First-principles data

Within PET-OMat-S (machine-learned potential), Ag5 La1 in F-43m is found to have a shear modulus (Hill average) of 20.42 GPa, a Young's modulus (Hill average) of 56.09 GPa, an elastic constant C11 of 98.15 GPa, an elastic constant C12 of 61.67 GPa, an elastic constant C44 of 22.02 GPa and a Poisson's ratio (Hill average) of 0.373.

Within HSE, Ba2 O4 Ta1 in I4/mmm (P = 2 GPa) is found to have a lowest optical phonon at the zone centre (negative if imaginary) of 89.17 cm⁻¹.

Ga2AlPSb2 in P3m1 (+1.5% uniaxial strain along [1-100]) was studied in r²SCAN, where its density of states within about 0.2 eV of the Fermi level equals 0.027 states/eV per atom, its energy relative to the unstrained cell equals 1.681 meV/atom and its uniaxial stress, positive in tension equals 1.369 GPa.

Al1 Ga1 N1 P1 in P3m1 (-1.5% uniaxial strain parallel to [11-20]) was studied in optB88-vdW, where its volume equals 15.6 Å³ per atom.

Mg2 Na2 Sn1 Te4 in C2/m was studied in PET-OMat-S (machine-learned potential), where its volume equals 32.9 Å³ per atom.

Within GGA-PBEsol, NaCaAsO4 in I-4 is found to have an elastic constant C33 of 39.09 GPa, an elastic constant C44 of 10.37 GPa, a Poisson's ratio (Hill average) of 0.366, a longitudinal speed of sound in a polycrystal of 4.415 km/s, a transverse speed of sound in a polycrystal of 2.029 km/s and an elastic Debye temperature of 261.1 K.

Ag1 Cu1 in P6_3/mmc was studied in HSE (remark: doubtful: the cell is unstable against strain in DFT), where its elastic constant C11 equals 62.72 GPa, its elastic constant C12 equals 102.7 GPa, its elastic constant C13 equals 59.48 GPa, its elastic constant C33 equals 110.0 GPa and its elastic constant C44 equals 29.24 GPa.

Ca1 In1 Li1 Y1 in F-43m was studied in HSE12s+SOC, where its computed band gap equals 0.00 eV.

VPt3 in Pm-3m was studied in GAM (remark: doubtful), where its magnetic moment equals 0.30 μB per atom. As measured, it has a saturation moment per atom of 0.0253 μB (Cu3Au type, atomically ordered).

As4 Cd1 Ga2 Sn1 in I-42m was studied in EV93, where its hole mass (harmonic mean over directions) equals 0.068 m_e.

KNa2AuO2 in Pnnm was studied in SevenNet-l3i5 (machine-learned potential), where its lowest optical phonon at the zone centre (negative if imaginary) equals 50.67 cm⁻¹.

Al1 Co1 Mn1 Ru1 in F-43m was studied in r²SCAN, where its elastic constant C12 equals 173.1 GPa, its elastic constant C44 equals 154.5 GPa, its largest spin moment on one atom equals 2.968 μB, its Poisson's ratio (Hill average) equals 0.301, its longitudinal speed of sound in a polycrystal equals 6.316 km/s and its transverse speed of sound in a polycrystal equals 3.370 km/s.

Al2 Ga1 N3 in Cc was studied in GGA-PBEsol, where its computed smallest direct gap equals 3.211 eV. As measured, Al2 Ga1 N3 (alloy, P63mc) has a band gap of 4.87 eV (film, optical transmittance and reflectance).

Hf1 Ni1 Rh1 Zn1 in I-4m2 was studied in GGA-PBEsol, where its resistivity times mean free path, ρλ (mean over directions) equals 13.32 10⁻¹⁶ Ω m², its resistivity times mean free path, ρλ (in the basal plane) equals 39.44 10⁻¹⁶ Ω m², its resistivity times mean free path, ρλ (along c) equals 5.729 10⁻¹⁶ Ω m², its Poisson's ratio (Hill average) equals 0.347, its longitudinal speed of sound in a polycrystal equals 4.771 km/s and its transverse speed of sound in a polycrystal equals 2.309 km/s.

CuInSe2 in P-4m2 (-1.5% biaxial strain in the (001) plane) was studied in r²SCAN, where its volume equals 24.3 Å³ per atom. Measurements on unstrained CuInSe2 (I-42d) find a volume of 24.26 Å³/atom (diffraction).

Within PET-OMAD-S+D3(BJ) (machine-learned potential), Ag1 Bi1 K2 Rb3 Sb1 in R3m is found to have a shear modulus (Hill average) of 8.40 GPa, a Young's modulus (Hill average) of 21.73 GPa, a highest zone-centre vibration of the computed cell of 190.2 cm⁻¹, an energy of mixing from Rb3K2AgSb2 and Rb3K2AgBi2 in the R-3m structure of 0.694 meV/atom, a Poisson's ratio (Hill average) of 0.293 and a longitudinal speed of sound in a polycrystal of 2.529 km/s.

Pt1 S1 Se3 Zr1 in P3m1 was studied in r2SCAN+D3(BJ) (remark: without LO-TO splitting), where its highest zone-center phonon equals 320 cm⁻¹.

Al1 In1 O6 W1 in P-31c (+3% biaxial strain parallel to (0001)) was studied in LC-ωPBE (remark: doubtful: the run may have ended in a false, metastable or unconverged electronic or spin state), where its computed smallest direct gap equals 10.03 eV.

Ir1 Li1 Nb1 Tl1 in F-43m was studied in GGA-PBEsol (remark: without LO-TO splitting), where its highest zone-center phonon equals 386 cm⁻¹.

Al4 Ga1 N5 in I4/m was studied in GGA-PBEsol, where its hole mass (harmonic mean over directions) equals 0.584 m_e, its shear modulus (Hill average) equals 207.2 GPa, its Young's modulus (Hill average) equals 490.0 GPa, its elastic constant C11 equals 483.1 GPa and its elastic constant C12 equals 114.9 GPa.

Within r²SCAN, Ge1 Mg2 N4 Si1 in I-4 (remark: without LO-TO splitting) is found to have a highest zone-center phonon of 827 cm⁻¹.

Cs2 F6 Na1 Zn1 in Fm-3m (P = 16 GPa) was studied in HSE (remark: doubtful: the average over energy may be far from the value at the Fermi level itself, and can even change the other way), where its density of states within about 0.2 eV of the Fermi level equals 0.829 states/eV per atom.

Within r²SCAN, Ge2 Ir1 La1 Mg1 in I-4m2 is found to have a formation energy of -0.73 eV per atom.

Cl5 K2 S1 Ta1 in I4mm (fixed Rb2TaSCl5 cell) was studied in HSE06+BSE, where its binding energy of the lowest direct exciton equals 1.920 eV and its energy of the lowest bright exciton equals 2.302 eV.

Within GGA-PBEsol, B4 Nb3 Ti1 in Pmm2 is found to have a lowest optical phonon at the zone centre (negative if imaginary) of 161.7 cm⁻¹, an electron-phonon coupling constant λ of 0.204 and an electrons' mean free path at 300 K of 13.93 nm.

As3 B2 In2 P1 in Cm was studied in DFT-LDA, where its density of states within about 0.4 eV of the Fermi level equals 0.141 states/eV per atom.

Within PBEsol+DMFT, Ba1 Ir2 Ni1 in R-3m is found to have a largest lasting moment of a d shell in the paramagnet of 0.179 μB, a largest instantaneous moment of a d shell of 1.049 μB and a mass enhancement of the quasiparticles of 1.227.

Within optB88-vdW, As1 Au1 K1 Na1 in Ama2 is found to have a volume of 26.5 Å³ per atom.

aluminum orthoarsenate (AlAsO4) in I-4 was studied in r²SCAN (remark: doubtful: two programs disagree under PBEsol), where its mean lattice thermal conductivity at 300 K equals 8.506 W/(m K), its lattice thermal conductivity across the c axis at 300 K equals 9.537 W/(m K), its lattice thermal conductivity along the c axis at 300 K equals 6.445 W/(m K) and its mean lattice thermal conductivity at 300 K with a single isotope of each element equals 8.509 W/(m K).

Within Tersoff (force field), β-cristobalite silicon(IV) oxide in I-42d (+3% [100] uniaxial strain, lateral dimensions fixed) is found to have an energy relative to the unstrained cell of 4.881 meV/atom and a uniaxial stress, positive in tension of 3.335 GPa.

Al1 Ga1 In2 P4 in Cm (-1.2% biaxial strain parallel to (100)) was studied in GFN1-xTB (tight binding), where its volume equals 23.5 Å³ per atom.

Within r²SCAN, Al2 Ga1 Ni1 Rh2 Ti3 in Amm2 is found to have a lattice constant a of 3.019 Å, a lattice constant b of 12.21 Å, a lattice constant c of 7.107 Å, a density of 6.741 g/cm³ and a mean distance to the nearest neighbour of 2.537 Å.